First-principles data

Compound	Symmetry	System	Theory	Result	measured
Sn₅GeSi₄	No. 160	-	PBEsol	lattice constant a 4.216 Å; lattice constant c 52.77 Å; density 4.775 g/cm³; mean distance to the nearest neighbour 2.550 Å; shortest distance from Ge to its first shell of neighbours 2.416 Å; longest distance from Ge to its first shell of neighbours 2.521 Å	-
CuO2	Fd-3m	-	PBE	lattice constant a 8.276 Å; density 4.478 g/cm³; mean distance to the nearest neighbour 1.946 Å; shortest distance from Cu to its first shell of neighbours 1.946 Å; longest distance from Cu to its first shell of neighbours 1.946 Å	-
Cs3As	Fm-3m	at 2 GPa	LDA	lattice constant a 8.248 Å; density 5.607 g/cm³; mean distance to the nearest neighbour 3.572 Å	-
W4S5Se3	Pm	-	r2SCAN+D3(BJ)	lattice constant a 5.567 Å; lattice constant b 3.217 Å; lattice constant c 12.71 Å; density 8.259 g/cm³; mean distance to the nearest neighbour 2.434 Å; β of the conventional cell 90.43 °	-
Bi₅SbSeTe₈	-	2D sheet, +0.75% uniaxial strain along the shortest lattice vector	PBEsol	lattice constant a 4.330 Å; lattice constant b 22.34 Å; mean distance to the nearest neighbour 3.040 Å; height between the outermost atoms 7.456 Å; shortest distance from Sb to its first shell of neighbours 2.949 Å; longest distance from Sb to its first shell of neighbours 3.152 Å	-
Li2W2O7	P-1	+2% biaxial strain in the (001) plane	r2SCAN	lattice constant a 5.175 Å; lattice constant b 7.184 Å; lattice constant c 8.208 Å; density 5.895 g/cm³; mean distance to the nearest neighbour 1.839 Å; shortest distance from O to its first shell of neighbours 1.744 Å	Li2W2O7 (P-1): a = 5.056, b = 7.05, c = 8.29 Å (single crystal, single-crystal X-ray diffraction, on the paper's own axes)
LaYSc₂O₆	No. 187	-	PBE	lattice constant a 3.676 Å; lattice constant c 24.81 Å; density 4.732 g/cm³; mean distance to the nearest neighbour 2.130 Å	-
ZrTiN₂	No. 123	-	PBEsol	lattice constant a 3.120 Å; lattice constant c 4.400 Å; density 6.479 g/cm³; mean distance to the nearest neighbour 2.200 Å; shortest distance from Zr to its first shell of neighbours 2.200 Å; longest distance from Zr to its first shell of neighbours 2.206 Å	-